Calculated properties

[GGA-PBEsol] CoPdSi2 in P2_1, monoclinic, -1.2% uniaxial strain along [100]: volume = 12.2 Å³/atom
[GGA-PBEsol] CsNO in Amm2: volume = 20.0 Å³/atom
[GGA-PBE] sodium yttrium chloride (Na3YCl6) in R-3, rhombohedral: volume = 27.7 Å³/atom [lab value: Na3YCl6 (P21/c): volume = 25.23 Å³/atom (293 K, diffraction)]
[r2SCAN meta-GGA] NbMo3N4 in P-6m2, hexagonal, +1% biaxial strain in the (10-10) plane: volume = 10.4 Å³/atom
[PET-OMAD-S (machine-learned potential)] InGa2AlO6 in R3, rhombohedral, R3 order with 77% unlike pairs: volume = 10.1 Å³/atom
[GGA-PBEsol] YScInN3 in Cmmm, orthorhombic: volume = 12.9 Å³/atom
[DFT-LDA] HfSnSe4 in P2/m, monoclinic: volume = 24.3 Å³/atom
[MACE-MPA-0 (machine-learned potential)] MgCu2O4 in Fd-3m, cubic: volume = 10.7 Å³/atom
[GGA-PBEsol] ZrGe2O in Cmmm, orthorhombic: volume = 16.4 Å³/atom
[GGA-PBEsol] Sn2CGe in P3m1, trigonal: volume = 20.1 Å³/atom
[SevenNet-0 (machine-learned potential)] EuCaBi in I4/mmm: volume = 35.2 Å³/atom
[MACE-MPA-0 (machine-learned potential)] sodium manganese dioxide (NaMnO2) in P-1, triclinic: volume = 11.5 Å³/atom [lab value: NaMnO2 (C2/m): volume = 10.70 Å³/atom (diffraction)]
[MACE-MPA-0 (machine-learned potential)] Ba2TiNbO6 in P4/mmm, tetragonal, at 2.5 GPa: volume = 13.6 Å³/atom
[MACE-MPA-0 (machine-learned potential)] tin dioxide (SnO2) in P3_121, trigonal: volume = 19.4 Å³/atom [lab value: SnO2 (P42/mnm): volume = 11.92 Å³/atom (diffraction)]
[r2SCAN meta-GGA] L12 titanium trialuminide in Pm-3m, cubic: volume = 15.5 Å³/atom
[PBEsol+D3(BJ)+U] stannite copper zinc germanium sulfide: volume = 17.4 Å³/atom